Simulation summary

* trigonal Al1 In1 Sb2 (11-20) surface (space group P3m1, No. 156), 6.7 Å slab: rSCAN CBM depth below vacuum 4.5 eV
* monoclinic P2 Pt1 Se6 Sn1 (space group C2, No. 5): rev-vdW-DF2 unit cell dimension a 6.646 Å, b lattice parameter 11.56 Å, cell parameter along the c axis 7.040 Å, crystal density 5.392 g/cm^3, mean distance to the closest neighbouring atom 2.306 Å, conventional unit cell angle β 104.6 degrees
* SnGe2Si3N8 (space group C2): r2SCAN unit cell dimension a 9.475 Å, b lattice parameter 6.794 Å, cell parameter along the c axis 6.642 Å
* trigonal Cs1 F6 Hf1 Rb1 (space group P3m1, No. 156): PBE Voigt–Reuss–Hill shear modulus 8.73 GPa, E_VRH 22.91 GPa, largest normal-mode wavenumber at the simulation cell's Brillouin-zone center 565.8 1/cm, enthalpy of mixing ΔH_mix from the P-3m1 end members Cs2HfF6 and Rb2HfF6 4.207 meV/atom, VRH Poisson's ratio 0.311, longitudinal wave velocity of the polycrystalline aggregate 2.581 km s⁻¹
* gold (Au), (001)-oriented surface, 12.5 Å slab: PBE DOS within ~0.2 eV of E_F 0.326 states/eV per atom
* Cd5ZnSSe5 (space group Pm), Al substituting for Cd (site 1 of 5), 20% Al: r2SCAN calculated widest DOS gap near the Fermi level E_F 0.975 eV, calculated HOMO-LUMO energy gap ΔE_HL 0.000 eV
* rhombohedral K4 P2 Zn1 (space group R-3m, No. 166), Ag-for-Zn substitution, (0001) biaxial strain ε_∥ = +3% (ordered-cell indexing), 1 of 4 sublattice sites: r2SCAN total magnetization of the cell 1 μB, largest atomic spin magnetic moment 0.165 μB
* monoclinic Ba2 Mn1 O3 (space group C2/c, No. 15): PET-OMat-S (machine-learned potential) (remark: not the ground state) minimum optical phonon frequency ω_min at the Γ point (imaginary modes negative) 49.51 1/cm
* TiSi, (010) film, about 7 Å thick, with Al for the outermost Si: r2SCAN workfunction 4.3 eV
* TaNbN2 (space group P-6m2): PBE bulk elastic modulus 327 GPa
* FeCo3PtNi3 (space group P-4m2): WC DOS within ~0.4 eV of E_F 1.145 states/eV per atom, electron spin polarization in an energy window around E_F -45.80 %, largest atomic spin magnetic moment 2.635 μB
* tetragonal scandium tantalate (ScTaO4) (space group I-4m2, No. 119): r2SCAN calculated E_g (direct) 3.501 eV
* rhombohedral Ge1 Sb2 Se1 Te3 (space group R3m, No. 160), sheet, 1 layer thick: LDA (remark: doubtful) CBM depth below vacuum 5.2 eV
* hexagonal boron arsenide (BAs) (space group P6_3/mmc, No. 194), sheet, 2-layer: HSEsol calculated VBM–CBM gap 0.6 eV [measured: bulk BAs (cubic (zinc blende), F-43m): band gap = 1.82 eV (single crystal, 300 K, UV-visible absorption)]
* PdNiSi (space group P31m), Pt substituting for Ni, 1 in 9: PBE DOS within ~0.4 eV of E_F 0.255 states/eV per atom
* GeO2 (space group P63/mmc): SevenNet-0 (machine-learned potential) atomic volume 21 Å^3/atom [measured: GeO2 (P42/mnm): volume = 9.23 Å³/atom (diffraction)]
* monoclinic Ni1 Pd1 (100) surface (space group C2/m, No. 12), 4.3 Å slab: MACE-MPA-0 (machine-learned potential) surface energy per unit area 1.5 J m⁻²
* orthorhombic Ni1 Si2 Ti1 (space group Pmmn, No. 59): LDA DOS within ~0.2 eV of E_F 0.347 states/eV per atom
* cubic cadmium oxide (CdO) (space group F-43m, No. 216), Ag-for-Cd substitution, sublattice concentration 1/16: PBE total magnetization of the cell 1.074 μB, largest atomic spin magnetic moment 0.282 μB
* BaSr2PbO (space group P4/mmm): PBE (remark: doubtful) crystal density 5.924 g/cm^3, cell parameter along the c axis 5.409 Å, mean interatomic distance between barium and its 2 nearest neighbouring atoms 2.705 Å
* orthorhombic Ni3 Pd2 Pt1 Si3 (010) surface (space group Amm2, No. 38), 5.3 Å slab: r2SCAN workfunction 4.7 eV
* cubic Co1 Fe2 Rh1 (space group Fm-3m, No. 225): PBEsol bulk elastic modulus 220 GPa
* orthorhombic Ba1 Hf2 O6 Sr1 (space group Imm2, No. 44): PBEsol formation enthalpy -3.5 eV atom⁻¹
* cubic Mg4 O8 Si1 Sn1 (space group F-43m, No. 216): PBE (remark: doubtful: it includes the strain energy of another functional's geometry) formation enthalpy -2.5 eV atom⁻¹